We ran r2SCAN meta-GGA on Al7Ni6 in #166 and found that its magnetic moment is 0.00 μB/atom. We ran r2SCAN+rVV10 on GdAlF6 in R-3 and found that its largest atomic moment is 6.85 μB, its magnetisation is 0.77 T and its lead of parallel spins over the best other order is 0.0 meV per magnetic atom. We ran r2SCAN meta-GGA on cerium nickel borocarbide (CeNi2B2C) in #139 and found that its shear modulus is 67 GPa and its Young's modulus is 179 GPa. When lutetium hafnate pyrochlore is calculated with r2SCAN meta-GGA, the formation energy is -3.76 eV/atom. We ran r2SCAN meta-GGA on TaRuIrSi in Cmc21 and found that its formation energy is -0.66 eV/atom. We ran r2SCAN+U on Co4O12Ra3Rb in #25 (remark: the magnetic order is undecided) and found that its largest atomic moment is 1.06 μB, its magnetisation is 0.01 T, its size of the spin polarisation at Fermi level is 7 % and its lead of parallel spins over the best other order is -2 meV per magnetic atom. We ran r2SCAN meta-GGA on LaTcO2N in Pnma and found that its formation energy is -2.05 eV/atom. We ran r2SCAN meta-GGA on Mn2NiPtSb2 in #122 and found that its formation energy is -0.48 eV/atom. When half-Heusler PdSnTi is calculated with HSE06, on r2SCAN's cells, the HSE06 gap's slope with pressure is 6.8 meV per GPa. When NaClO4 in C2221 is calculated with DFT (PBE), the density is 2.20 g/cm³ and the cohesive energy is 3.04 eV/atom. Measurements on NaClO4 (Cmcm) find a cohesive energy of 2.818 eV per atom. Measurements on NaClO4 (orthorhombic, Cmcm) find a density of 2.5 g/cm³ (single crystal). When Al2LiO4Pt in #164 is calculated with DFT (PBE), the formation energy is -2.32 eV/atom. We ran r2SCAN meta-GGA on C5HfW4 in #194 and found that its volume is 10.7 Å³/atom. We ran r2SCAN meta-GGA on La2O6TiZr in #14 and found that its computed least direct gap is 0.40 eV. We ran DFT (PBE) on Cd2Sm in #227 and found that its volume is 25.1 Å³/atom. Experimentally, Cd2Sm (P-3m1) has a volume of 24.75 Å³/atom (diffraction). When F6TiV in #225 is calculated with r2SCANh, the computed least direct gap is 1.36 eV and the density is 2.98 g/cm³. When La2NbSiN5 in Cc is calculated with G₀W₀@r2SCAN, the computed excess of the least direct gap over the band gap by G0W0, before the exciton is 0.01 eV. We ran r2SCAN+U on F6Mg2Ni5O4 in #166 and found that its density is 4.77 g/cm³ and its energy above competing phases is 70 meV/atom. We ran DFT (PBE) on silver vanadium trioxide (AgVO3) in #5 and found that its formation energy is -1.67 eV/atom. We ran r2SCAN meta-GGA on GaIn4P5 in #4 and found that its density is 4.63 g/cm³, its energy above competing phases is 12 meV/atom and its cohesive energy is 3.33 eV/atom. When Ca3Ga2Ge4Ru6 in #139 is calculated with r2SCAN meta-GGA, the density is 7.06 g/cm³, the cohesive energy is 4.82 eV/atom and the states at Fermi level is 0.52 per eV per atom. When B2GaV5 in #140 is calculated with r2SCAN meta-GGA, the formation energy is -0.56 eV/atom. We ran r2SCAN meta-GGA on AuLa2 in #62 and found that its volume is 30.6 Å³/atom. When AsCuSiZr in #129 is calculated with r2SCAN meta-GGA, the volume is 16.2 Å³/atom. We ran r2SCAN meta-GGA on La5S8I15 in P1 and found that its density is 4.13 g/cm³, its energy above competing phases is 18 meV/atom and its cohesive energy is 3.47 eV/atom.